Simulation summary

Compound & Space group & System & Method & Volume [Å³/atom] & experiment \\
\hline
Sn$_2$GeSeTe$_2$ & No. 164 & -0.8% equibiaxial strain in (0001) & GGA-PBE & 29 & - \\
Ba$_2$PbSn$_3$O$_9$ & No. 123 & under 10 GPa pressure & PET-MAD-S 1.6 (machine-learned potential) & 13 & - \\
Hf$_2$CSi & No. 59 & - & GGA-PBE & 16 & - \\
TaAg$_2$ & No. 139 & under 9 GPa pressure & r²SCAN & 16 & - \\
LiBaP & No. 189 & - & LDA & 24 & - \\
ordered W$_{0.8}$Mo$_{0.2}$N & No. 187 & -1% equibiaxial strain in (0001) & SevenNet-0 (machine-learned potential) & 10 & - \\
In$_3$Ga$_2$AlAs$_6$ & No. 21 & - & r²SCAN & 26 & - \\
Rb$_3$PdCoO$_4$ & No. 63 & - & PBE+U & 19 & - \\
ordered Sn$_{0.25}$Ge$_{0.75}$Te & No. 6 & +3% equibiaxial strain in (001) & rev-vdW-DF2 & 30 & - \\
MgLa$_4$Ni & No. 216 & - & GGA-PBE & 30 & - \\
Sr$_2$CrN$_3$ & No. 2 & under 12 GPa pressure & PET-OMat-S (machine-learned potential) & 14 & Sr2CrN3 (P-1) at ambient pressure: volume 15.60 Å³/atom (173 K, diffraction) \\
ordered Sn$_{0.25}$Ge$_{0.75}$ & No. 186 & +1.5% strain applied along the [0001] axis & PET-OMat-S (machine-learned potential) & 27 & - \\
CdSnO$_2$ & No. 129 & under 1.5 GPa pressure & PBE+D3(BJ) & 16 & - \\
InCu$_7$O$_4$ & No. 12 & - & r²SCAN & 14 & - \\
rock-salt ZrN & No. 225 & +3% equibiaxial strain in (001) & GGA-PBEsol & 12 & unstrained ZrN (Fm-3m): volume 11.99 Å³/atom (diffraction) \\
K$_3$TaNb$_2$O$_9$ & No. 65 & -1% strain applied along the [010] axis & GGA-PBEsol & 13 & - \\
CsKH$_6$HfO$_6$ & No. 146 & - & SevenNet-0 (machine-learned potential) & 12 & - \\
ZnCd$_2$ & No. 140 & - & GGA-PBE & 20 & - \\
In$_2$AlAsSb$_2$ & No. 44 & - & GGA-PBE & 32 & - \\
CsGeI$_2$Br & No. 47 & +2% equibiaxial strain in (001) & GGA-PBEsol & 38 & - \\
InGa$_3$Al$_2$N$_6$ & No. 8 & +2% strain applied along the [010] axis & MACE-MPA-0 (machine-learned potential) & 12 & - \\
AgFeF3 & Pnma & - & PBE+U & 14 & - \\
AlBNP & No. 156 & - & MACE-MPA-0 (machine-learned potential) & 12 & - \\
ordered TlCl$_{0.5}$I$_{0.5}$ & No. 166 & - & LDA & 34 & - \\
Ta3SnS6 & P63/mcm & -3% biaxial strain in the (0001) plane & CHGNet 0.3.0 (machine-learned potential) & 21 & - \\
Li$_2$Ga & No. 194 & - & PET-MAD-S 1.6 (machine-learned potential) & 16 & Li2Ga (Cmcm): volume 15.83 Å³/atom (diffraction) \\
zinc-blende ScN & - & - & GGA-PBE & 15 & ScN (Fm-3m): volume 11.39 Å³/atom (diffraction) \\
ZnSn$_3$O$_4$ & No. 99 & - & r2SCAN+rVV10 & 17 & - \\
ordered Cd$_{0.4}$Zn$_{0.6}$S$_{0.6}$Se$_{0.4}$ & No. 160 & -1.6% equibiaxial strain in (0001) & LDA & 22 & - \\
CdZnO2 & P3m1 & +1% biaxial strain in the (0001) plane & MACE-MPA-0 (machine-learned potential) & 15 & - \\
cubic Laves phase NaAu$_2$ & - & - & PET-MAD-S 1.6 (machine-learned potential) & 20 & volume 20.16 Å³/atom (diffraction) \\
α′-Ag$_3$In & - & - & LDA & 17 & volume 17.79 Å³/atom (diffraction) \\